Simulation summary

With GGA-PBEsol, we obtain for Mo₂VO₈ (P3̄m1, #164) an average DOS within approximately ±0.4 eV of the Fermi level of 0.274 states/eV per atom, a near-E_F spin polarization of 70.34 % and a highest spin moment of any atom of 0.796 μB.
Calculations on Zn₂Ag₂Sr₃P₄ (P3̄m1, #164) (+1.2% isotropic strain within the (101̄0) plane) with GGA-PBEsol yield an average DOS within approximately ±0.4 eV of the Fermi level of 0.111 states/eV per atom, an energy difference ΔE with respect to the unstrained lattice of 2.203 meV per atom and a mean biaxial stress (tension positive) of 1.444 GPa.
Calculations on SnIn₂FeO₆ (R3̄, #148) (collinear AFM, moments changing sign from one (101̄1) plane to the next) with r²SCAN (remark: doubtful: the cells may be in different spin or electronic states, so their differences needn't come from the stated change) yield an average DOS within approximately ±0.4 eV of the Fermi level of 0.160 states/eV per atom and a total energy with respect to the ferromagnetically initialised solution of -166.3 meV per Fe atom.
Calculations on Hf3ScGe4Sb4 (Fmm2) with SOGGA yield an average DOS within approximately ±0.4 eV of the Fermi level of 0.411 states/eV per atom.
With TM, we obtain for Cu₄LiCo₇ (Pmm2, #25) an average DOS within approximately ±0.4 eV of the Fermi level of 0.833 states/eV per atom, a near-E_F spin polarization of -60.25 % and a highest spin moment of any atom of 1.672 μB.
Calculations on tantalum diselenide (P6̄m2, #187) (+1.5% isotropic strain within the (0001) plane) with r²SCAN+rVV10 yield an average DOS within approximately ±0.4 eV of the Fermi level of 0.655 states/eV per atom.
Calculations on Zn₂Cu₂Mg₃P₄ (P3̄m1, #164) (-1.6% strain applied along the [112̄0] axis) with HSE06 yield an average DOS within approximately ±0.4 eV of the Fermi level of 0.030 states/eV per atom.
Calculations on MoV₂CrN₄ (P3m1, #156) (ordering with P3m1 symmetry, 9% of pairs unlike) with LDA yield an average DOS within approximately ±0.4 eV of the Fermi level of 0.478 states/eV per atom.
Calculations on Al₆CoGe₂ (P6̄2m, #189) (ordering with P6̄2m symmetry, 42% of pairs unlike) with LDA yield an average DOS within approximately ±0.4 eV of the Fermi level of 0.405 states/eV per atom.
With LDA, we obtain for V₃Se₄ (P1̄, #2) (+1.5% strain applied along the [001] axis) an average DOS within approximately ±0.4 eV of the Fermi level of 0.684 states/eV per atom and a highest spin moment of any atom of 1.905 μB.
Calculations on Ir₆TiHf₂Sc₃ (Cmmm, #65) with r²SCAN yield an average DOS within approximately ±0.4 eV of the Fermi level of 0.548 states/eV per atom.
Calculations on Pd₂ScSb (P6₃/mmc, #194) with r²SCAN+SOC yield an average DOS within approximately ±0.4 eV of the Fermi level of 0.536 states/eV per atom and an E − E(Fm3̄m) of 20.06 meV per atom.
In the lab, unstrained Ni0.5Pt0.5 (alloy, Fm-3m) shows an ordered moment of 0.28 μB (for Ni, magnetic diffuse neutron scattering). With HISS, we obtain for PtNi (P2/m, #10) (+3% strain applied along the [001] axis) an average DOS within approximately ±0.4 eV of the Fermi level of 0.310 states/eV per atom, a near-E_F spin polarization of -22.16 % and a highest spin moment of any atom of 1.344 μB.
Calculations on Cr₄LaSe₈ (R3̄m, #166) (spin polarization neglected) with LAK yield an average DOS within approximately ±0.4 eV of the Fermi level of 1.328 states/eV per atom.
With LDA, we obtain for TiAl2 (I41/amd) (-1.5% biaxial strain in the (001) plane) an average DOS within approximately ±0.4 eV of the Fermi level of 0.461 states/eV per atom.
With r²SCAN, we obtain for AlMg₃Pd₄ (Im3̄m, #229) an average DOS within approximately ±0.4 eV of the Fermi level of 0.349 states/eV per atom.
With r²SCAN, we obtain for Mn12Si5 (R32) an average DOS within approximately ±0.4 eV of the Fermi level of 0.696 states/eV per atom, a near-E_F spin polarization of -34.88 % and a highest spin moment of any atom of 3.490 μB.
With r²SCAN+D3(BJ), we obtain for Sn₄VSe₁₀ (P3̄m1, #164) an average DOS within approximately ±0.4 eV of the Fermi level of 0.203 states/eV per atom, a near-E_F spin polarization of 66.59 % and a highest spin moment of any atom of 1.639 μB.
With LDA, we obtain for Ga₂AuAgSe₈ (P1̄, #2) an average DOS within approximately ±0.4 eV of the Fermi level of 0.379 states/eV per atom.
With GGA-PBEsol, we obtain for Sn₂CuAu₇Ag (Cm, #8) (-2.25% strain applied along the [100] axis) an average DOS within approximately ±0.4 eV of the Fermi level of 0.314 states/eV per atom, an energy difference ΔE with respect to the unstrained lattice of 1.149 meV per atom and a stress along the uniaxial loading direction (positive for tension) of -0.915 GPa.
Calculations on In₃MgCa₃Sr (R3̄m, #166) (ordering with R3̄m symmetry, 25% of pairs unlike) with HSE03 yield an average DOS within approximately ±0.4 eV of the Fermi level of 0.455 states/eV per atom.
With N12, we obtain for SnSb (Pmna) an average DOS within approximately ±0.4 eV of the Fermi level of 0.485 states/eV per atom.
In the lab, UPdAs2 (P4/nmm) shows an ordered moment of 1.69 μB (for U, 8.7 K, neutron diffraction). Calculations on UPdAs2 (P4/nmm) with BLYP yield an average DOS within approximately ±0.4 eV of the Fermi level of 1.355 states/eV per atom and a highest spin moment of any atom of 1.455 μB.
Calculations on Sn₂Pd₇InAu₂ (Cm, #8) with LDA yield an average DOS within approximately ±0.4 eV of the Fermi level of 0.449 states/eV per atom.